DFT results

pyrite-type GeN2, -1% biaxial strain in the (001) plane / DFT (r2SCAN) / computed electronic band gap 3.05 eV
L12 Ni3Ge in Pm-3m / SevenNet-l3i5 (machine-learned potential) / isotropic shear modulus μ (Hill approximation) 69.13 GPa / polycrystalline Young's modulus (Hill) 184.7 GPa / second-order elastic constant C11 249.1 GPa / second-order elastic constant C12 156.8 GPa / second-order elastic constant C44 90.63 GPa / Voigt-Reuss-Hill Poisson ratio ν_VRH 0.336 [experimental value: C11 263 GPa (single crystal), C12 143 GPa (L12), C44 103 GPa (L12)]
BaLa2O4 in Cmcm, +1.5% uniaxial strain along [100], other dimensions held / r2SCAN0 / computed electronic band gap 5.08 eV
Mn2FePtPd2 in P4mm / MS-PBEl (remark: not the ground state) / magnetic moment 2.10 μ_B/atom
CoPd4Sn5 in P4/mmm / MACE-MPA-0 (machine-learned potential) / average volume per atom 18.5 Å³ per atom
Li3AcSb2 in P-3m1 / PET-OMat-S (machine-learned potential) / ΔHf -0.86 eV per atom
MgZr3C2 in P63/mmc / PET-OMat-S (machine-learned potential) / second-order elastic constant C44 32.09 GPa / Voigt-Reuss-Hill Poisson ratio ν_VRH 0.266 / longitudinal wave velocity of the polycrystalline aggregate 5.872 km s⁻¹ / polycrystalline shear wave velocity 3.316 km s⁻¹ / Debye temperature from elastic constants 426.3 K
Rh2CoAl3 in Cmmm / DFT (r2SCAN) / ΔHf -0.95 eV per atom
WGe2 in I4/mmm, -1.2% biaxial strain in the (110) plane / hybrid DFT (HSE06) / computed electronic band gap 0.00 eV
D023 MnPd3, +2% biaxial strain in the (100) plane, other dimensions held / DFT (r2SCAN) / computed electronic band gap 0.00 eV
InAl4N4As in I-4 / DFT-PBEsol / second-order elastic constant C13 119.7 GPa / second-order elastic constant C33 227.7 GPa / second-order elastic constant C44 112.5 GPa / Voigt-Reuss-Hill Poisson ratio ν_VRH 0.282 / empirical Vickers hardness estimate 11.51 GPa / longitudinal wave velocity of the polycrystalline aggregate 7.529 km s⁻¹
AlB2-type CrB2 in P6/mmm / SevenNet-0 (machine-learned potential) / isotropic shear modulus μ (Hill approximation) 41.83 GPa / polycrystalline Young's modulus (Hill) 119.8 GPa / second-order elastic constant C11 431.4 GPa / second-order elastic constant C12 338.9 GPa / second-order elastic constant C13 206.1 GPa / second-order elastic constant C33 349.1 GPa [experimental value: shear modulus 175 GPa (single crystal, 300 K, rectangular parallelepiped resonance), Young's modulus 540 GPa, C11 583.7 GPa (single crystal, 300 K, rectangular parallelepiped resonance), C12 117.3 GPa (single crystal, 300 K, rectangular parallelepiped resonance), C13 119.7 GPa (single crystal, 300 K, rectangular parallelepiped resonance), C33 343.3 GPa (single crystal, 300 K, rectangular parallelepiped resonance)]
TaMoNiAl in F-43m / r2SCAN+rVV10 / ΔHf -0.17 eV per atom
Hf4C3O in Cmmm / hybrid DFT (HSE06) / computed electronic band gap 0.00 eV
FeRuPt4Ni4 in P4mm, +0.75% biaxial strain in the (110) plane / DFT (r2SCAN) / density of electronic states g(E) within roughly 0.2 eV on either side of the Fermi level 0.980 states/eV per atom / spin polarisation of the electronic states near the Fermi level -42.10 % / maximum site-projected spin moment 3.125 μ_B
MgTiAg4 in Cmmm, +0.75% uniaxial strain along [100] / r2SCAN+SOC / density of electronic states g(E) within roughly 0.2 eV on either side of the Fermi level 0.448 states/eV per atom
In3Ga4BSb8 in P3m1, +2.4% uniaxial strain along [11-20], other dimensions held / DFT (r2SCAN) / strain energy 4.349 meV per atom / uniaxial stress (+ tensile, − compressive) 1.914 GPa
CaVNO2 in I4/mcm, on the lattice of CaTaNO2 / PBEsol+DMFT / largest screened d-shell local moment in the paramagnetic phase 0.062 μ_B / largest instantaneous d-shell magnetic moment 1.532 μ_B / quasiparticle mass enhancement 1.114
LuVNO in P4/mmm, +1.5% biaxial strain in the (001) plane / hybrid DFT (HSE06) / magnetic moment 0.00 μ_B/atom
Pd7Pb in Fm-3m, at 8 GPa / DFT (r2SCAN) / computed electronic band gap 0.00 eV
MgZn5Se2Te4 in P3m1 / PBEsol0 / computed electronic band gap 2.27 eV
Ca2CdCuO4 in Cmmm / SevenNet-l3i5 (machine-learned potential) / bulk modulus B 106 GPa
CsSrH3 in Pm-3m, on the lattice of CsCaH3 / DFT-PBEsol / electron band mass 0.39 m_0
NpPt in Cmcm / hybrid DFT (HSE06) / density of electronic states g(E) within roughly 0.2 eV on either side of the Fermi level 0.531 states/eV per atom / spin polarisation of the electronic states near the Fermi level 11.25 % / maximum site-projected spin moment 3.785 μ_B
Nb3PtO8 in Cm / hybrid DFT (HSE06) / computed electronic band gap 0.00 eV
In4AlP4Sb in R3m / MACE-MPA-0 (machine-learned potential) (remark: without LO-TO splitting) / ω_max(Γ) 406 1/cm
Ba2ScMoO6 in Fm-3m / DFT (LDA) / density of electronic states g(E) within roughly 0.2 eV on either side of the Fermi level 0.292 states/eV per atom
rock salt NaF in Fm-3m, +1.6% biaxial strain in the (001) plane, other dimensions held / SevenNet-l3i5 (machine-learned potential) / strain energy 2.057 meV per atom / direction-averaged in-plane stress σip (positive for tension) 1.515 GPa
W2Pt2AlCu in P21/m, -2% biaxial strain in the (001) plane / EAM (force field) / strain energy 3.927 meV per atom / direction-averaged in-plane stress σip (positive for tension) -2.233 GPa
MnFe4Pd2Ni in P4/mmm, +2.4% uniaxial strain along [100], other dimensions held / DFT (r2SCAN) / optical reflectance for 589 nm light 60.13 % / real part of the complex refractive index at 589 nm 2.890 / extinction coefficient at 589 nm 3.723 / real part of the complex refractive index at 193 nm 1.103 / extinction coefficient at 193 nm 1.729
Mn2C in I4/mcm / DFT-PBEsol / magnetic moment 0.18 μ_B/atom
Au2InSb in P4/mmm / PBEsol+D3(BJ) / density of electronic states g(E) within roughly 0.2 eV on either side of the Fermi level 0.360 states/eV per atom / ⟨vF⟩ 10.93 10⁵ m/s